Computed values

According to DFT-LDA, cubic NiSi in Fm-3m, No. 225 has an E_f of -0.01 eV per atom. Experimentally, NiSi (Pnma) has a formation enthalpy of -20.6 kcal/mol (298 K).
According to DFT (r2SCAN), orthorhombic SbNbSe4 in Cmmm, No. 65 has an electronic DOS g(EF) of 0.277 states/eV per atom.
At the DFT-LDA level, trigonal ReMoS2Te2 in P3m1, No. 156 (-1% isotropic strain within the (0001) plane) shows a DOS within ~0.2 eV of EF of 0.401 states/eV per atom.
At the PBE+U level, SnSiO4 in F-43m shows a Hill-averaged Poisson ratio of 0.403, a polycrystalline longitudinal sound velocity of 7.230 km s⁻¹, an aggregate shear-wave velocity VS of 2.921 km s⁻¹ and a ΘD (elastic) of 347.4 K.
At the DFT (PBE) level, 2H-SiC in P63mc (-0.75% biaxial strain in the (0001) plane) shows a hole effective mass (harmonic mean over directions) of 0.693 mₑ, a strain energy per atom of 2.242 meV atom⁻¹ and an average of the two in-plane principal stresses (tension taken as positive) of -4.509 GPa. In the lab, unstrained SiC (α, hexagonal, P63mc) shows a hole mass of 1 m_e.
According to DFT (PBEsol), tetragonal HgSnSeTe in P4/mmm, No. 123 has a lattice parameter a of 4.165 Å, a c lattice constant of 6.149 Å, a crystal density of 8.185 g/cm³ and an average nearest-neighbour interatomic distance of 2.945 Å.
According to DFT (PBEsol), trigonal Pt2Pd3Ge2V3 in P3m1, No. 156 has a theoretical E_gap of 0.00 eV.
According to HSE06@PBE, stishovite (SiO2) has a theoretical minimum direct energy gap of 7.738 eV. Measurements on SiO2 (P42/mnm) find an optical gap of 8.75 eV (single crystal, 290 K, optical absorption threshold).
At the PET-OMat-S (machine-learned potential) level, cubic TiO2 in Fm-3m, No. 225 shows a min. optical phonon freq. at Γ (imag. as negative) of -48.46 cm-1.
According to DFT (PBE), cubic Ba2ZrTiO6 in Fm-3m, No. 225 (remark: doubtful) has a hole effective mass (harmonic mean over directions) of 1.246 mₑ.
According to DFT (PBE), TiWN2 in R-3m has an atomic volume of 9.9 A^3/atom.
According to MACE-MPA-0 (machine-learned potential), rhombohedral Y2Sc3N5 in R-3m, No. 166 has an atomic volume of 12.8 A^3/atom.